Simulation summary

* Mn4Ir2Si in Pmmm, orthorhombic: DFT (r2SCAN) density 10.37 g/cm^3, energy relative to competing phases 147 meV atom⁻¹, cohesive energy of the solid 4.91 eV per atom, D(EF) 0.30 per eV per atom
* YRhOsS5 in C2/m: r2SCAN+rVV10 density 6.35 g/cm^3, energy relative to competing phases 179 meV atom⁻¹, cohesive energy of the solid 5.25 eV per atom, D(EF) 0.35 per eV per atom
* Mg2C3 (dimagnesium tricarbide) in Pnnm, orthorhombic: diffusion Monte Carlo on cohesion (with LDA's fixed nodes) DMC cohesive energy 5.05 eV per atom
* ZnCo3S4 in Pmn2_1, orthorhombic: DFT (r2SCAN) E_form -0.60 eV per atom
* Ni2GeS4 in Fd-3m, cubic: r2SCAN+rVV10 maximum local moment m_max 1.30 μB, saturation magnetisation μ_0M_s 0.00 T, absolute value of the spin polarization at EF 0.00 %, FM stabilisation energy against the most favourable competing order -74.2 meV per magnetic atom
* B2 cobalt monoaluminide, (2 1 0) surface plane: DFT (r2SCAN) E_vac − EF 4.33 eV
* ZnSn2Sb2 in C2: r2SCAN+rVV10 V/N 31.8 Å³/atom
* TaIr3 in P6_3/mmc, hexagonal, NSP calculation: DFT (r2SCAN) E_form -0.74 eV per atom
* CeY2Fe9 in R-3m, rhombohedral, (10-11) surface plane: DFT (r2SCAN) specific surface energy 1.61 J/m^2
* Mg2Hf3Ta2N8H2 in P-3m1, trigonal: DFT (r2SCAN) V/N 10.5 Å³/atom
* Nd2PdPb in I4/mmm: DFT (r2SCAN) V/N 27.5 Å³/atom
* SbS2F6 in P21/c: hybrid DFT (HSE06) calculated smallest direct band-gap energy Eg,dir 3.36 eV
* NbTe5 in Cmcm: r2SCAN+DMFT at 600 K with a fixed double counting, paramagnetic energy gap from paramagnetic DMFT 0.0 eV, DMFT quasiparticle mass enhancement m*/mb 1.15, coefficient of the T-linear electronic heat capacity per formula unit in DMFT 5.9 mJ/(mol K²), equal-time local moment from DMFT 1.74 μB, DMFT persistent local moment 0.23 μB
* TlRuO4 in P2/c, monoclinic: hybrid DFT (HSE06) calculated band gap Eg 1.70 eV
* RhVO4 (rhodium orthovanadate) in Pnc2, orthorhombic: SCAN G-modulus 91 GPa, Young's modulus (Y) 240 GPa
* Li3MnAl3O7 in R-3m: r2SCAN+U E_form -2.84 eV per atom
* BiIr2O7 in P4_122, tetragonal: r2SCAN+rVV10 E_form -0.89 eV per atom
* LiMnN in Pmn2_1, orthorhombic: DFT (LDA) (remark: the magnetic order is undecided) magnetic moment 0.00 μB per atom
* GaV2O4 in C2/c, monoclinic: r2SCAN+U (remark: not an altermagnet) spin polarisation of the current along its most favourable direction 0.00 %, max. AM spin splitting 0.00 eV, average AM spin splitting 0.000 eV
* MnCo in Imma, orthorhombic, (0 1 3) surface plane: DFT (r2SCAN) E_vac − EF 4.08 eV
* Mg2HBO4 in Ima2, orthorhombic: a learned potential, on a structure that the potential relaxed and DFT didn't mean atomic volume of the structure optimised with a machine-learned potential and not with DFT 14.44 Å³/atom, MLIP formation energy (MLIP-relaxed structure, no DFT relaxation) -2.608 eV per atom, MLP-predicted formation energy with respect to competing phases for a structure relaxed by the MLP only, without DFT 89 meV atom⁻¹
* Cs4VS5 in C2/m, monoclinic: hybrid DFT (HSE06) calculated smallest direct band-gap energy Eg,dir 2.26 eV, calculated band gap in the presence of spin-orbit coupling 2.22 eV
* Bi4O7 in Cmcm, orthorhombic: DFT (r2SCAN) V/N 15.0 Å³/atom [expt.: Bi4O7 (P-1): volume = 15.47 Å³/atom (diffraction)]
* Sr3LaScN4 in P2_1/c, monoclinic: DFT (r2SCAN) density 4.77 g/cm^3, energy relative to competing phases 48 meV atom⁻¹, cohesive energy of the solid 4.77 eV per atom